First-principles data

CuScO2 (Fdd2) by PBEsol => theoretical min. direct gap 2.302 eV [experiment: CuScO2 (3-layer polytype, R-3m): optical gap 3.88 eV (powder, UV-vis absorption spectra)]
BaPdS2 (Cmcm), -1% biaxial strain in the (001) plane by HSE06 => theoretical min. direct gap 1.583 eV, strain energy 1.260 meV/atom, mean in-plane stress (negative in compression) -1.142 GPa
Sn3TiSSe7 (Cm) by r²SCAN+rVV10 (remark: doubtful: the gap is so narrow that the bands may be crossed or inverted) => theoretical min. direct gap 0.655 eV
carbon dioxide phase I by DSH => theoretical min. direct gap 12.32 eV
ordered Hf0.5Zr0.5O2 (Pm) by HSE06 => theoretical min. direct gap 5.629 eV, Hill-averaged shear modulus GH 92.88 GPa, Young's modulus (Voigt–Reuss–Hill average) 246.8 GPa, polycrystalline Poisson's ratio ν (Hill average) 0.329, speed of sound (longitudinal, polycrystalline) 6.647 km/s, transverse sound velocity vt of the polycrystalline aggregate 3.359 km/s
UBi2O6 (P-3m1), +2% biaxial strain in the (0001) plane by HISS => theoretical min. direct gap 3.772 eV, directional harmonic mean hole mass ⟨1/mh*⟩⁻¹ 1.462 mₑ
Cd3HgTe4 (Fmm2), +0.75% uniaxial strain along [110] by WC => theoretical min. direct gap 0.258 eV [experiment: Cd0.75Hg0.25Te (alloy, F-43m): optical gap 1.15 eV (film, electrodeposited as x = 0.72, annealed at 300 C with Hg loss, optical absorption)]
K2NiF4-type strontium orthotitanate by HSE06 => theoretical min. direct gap 3.691 eV
CsKBa2Sb2 (P-6m2) by MN12-SX => theoretical min. direct gap 0.964 eV
Al3BAs3Sb (Amm2), -1% uniaxial strain along [001] by mTASK => theoretical min. direct gap 1.599 eV
delafossite YCuO2 (R-3m), +3% biaxial strain in the (0001) plane by B3LYP => theoretical min. direct gap 4.474 eV
K3SiF7 (P4/mbm) by LDA => theoretical min. direct gap 6.026 eV
Si2H7NS (Cc) by HSE06 => theoretical min. direct gap 4.031 eV
Sr3ZrTi2O9 (P-3m1), on the lattice of Ba3ZrTi2O9 by HSE06 => theoretical min. direct gap 3.817 eV, directional harmonic mean hole mass ⟨1/mh*⟩⁻¹ 1.189 mₑ
ordered Zr0.5Ti0.5S2 (P2/m) by rev-vdW-DF2 => theoretical min. direct gap 0.417 eV
Sr3GeO (Pnma) by GW (G₀W₀@r²SCAN) (remark: doubtful: the k-mesh, or the interpolation on it, may be too coarse) => theoretical min. direct gap 0.919 eV